We ran HISS on TiPd3 (No. 139) and found that its volume per atom is 14.7 Å3/atom. Experiment gives TiPd3 (Pm-3m) a volume of 13.94 Å³/atom (diffraction).
We ran hybrid DFT (HSE06) on TiWSi (No. 107) and found that its formation energy per atom is -0.37 eV per atom.
When Li2CuAs (No. 216) is calculated with hybrid DFT (HSE06), the computed Eg is 1.49 eV.
We ran BEEF-vdW on HfSnPtSe3S3 (No. 1) and found that its formation energy per atom is -0.69 eV per atom.
When CoGe2 (Fm-3m) is calculated with DFT-PBEsol, the electronic density of states near the Fermi level (within about 0.2 eV) is 0.449 states/eV per atom and the mean Fermi velocity ⟨vF⟩ is 6.115 10⁵ m/s.
We ran MACE-MPA-0 (machine-learned potential) on LiBSe2 (I-42d) (remark: without LO-TO splitting) and found that its ω_max(Γ) is 572 cm-1.
When SeOF2 (seleninyl fluoride) (No. 11) (pressure: 4 GPa) is calculated with vdW-DF3-opt1, the computed Eg (direct) is 3.510 eV.
We ran rev-vdW-DF2 on 3R-MoSe2 (R3m) (remark: without LO-TO splitting) and found that its ω_max(Γ) is 341 cm-1. In the lab, MoSe2 (monolayer, P63/mmc) shows a highest zone-centre phonon of 355.1 cm⁻¹ (monolayer, 4 K, near-resonant Raman).
When Mg2ZnHg3Se3Te3 (Cm) is calculated with rSCAN (remark: doubtful: it includes the strain energy of another functional's geometry), the formation energy per atom is -0.63 eV per atom.
When SnPbTi2O6 (No. 99) is calculated with DFT-PBEsol, the C13 is 62.70 GPa, the C33 is 50.91 GPa, the C44 is 15.84 GPa, the Poisson's ratio νH in the Hill approximation is 0.315, the vL (polycrystal) is 4.198 km s⁻¹ and the shear sound speed (polycrystalline) is 2.182 km s⁻¹.
We ran DFT-PBEsol on TaMo2 (P4/mmm) and found that its basal-plane ρλ is 7.508 10⁻¹⁶ Ω m², its ρ0 × λ (∥ c) is 7.958 10⁻¹⁶ Ω m², its Poisson's ratio νH in the Hill approximation is 0.317, its vL (polycrystal) is 5.583 km s⁻¹, its shear sound speed (polycrystalline) is 2.891 km s⁻¹ and its elastic-constant Debye temperature TD is 382.5 K.
We ran PET-OMat-S (machine-learned potential) on TiRu2AgAl2 (No. 65) (remark: without LO-TO splitting) and found that its ω_max(Γ) is 321 cm-1.
We ran PET-OMAD-S (machine-learned potential) on ordered Mg0.5Cd0.5S (No. 123) (constrained to the MgCdSe2 lattice) and found that its minimum optical phonon frequency ω_min at the Γ point (imaginary modes negative) is 61.26 cm-1.
When ordered Mo0.5W0.5Ge2 (No. 65) is calculated with hybrid DFT (HSE06) (remark: without LO-TO splitting), the ω_max(Γ) is 280 cm-1.
We ran DFT (r2SCAN) on K2TaRuO6 (No. 225) and found that its total magnetic moment per atom is 0.29 μB/atom.
We ran TASK on Fr2K2OBrCl (No. 107) and found that its average electron effective mass is 0.43 m0.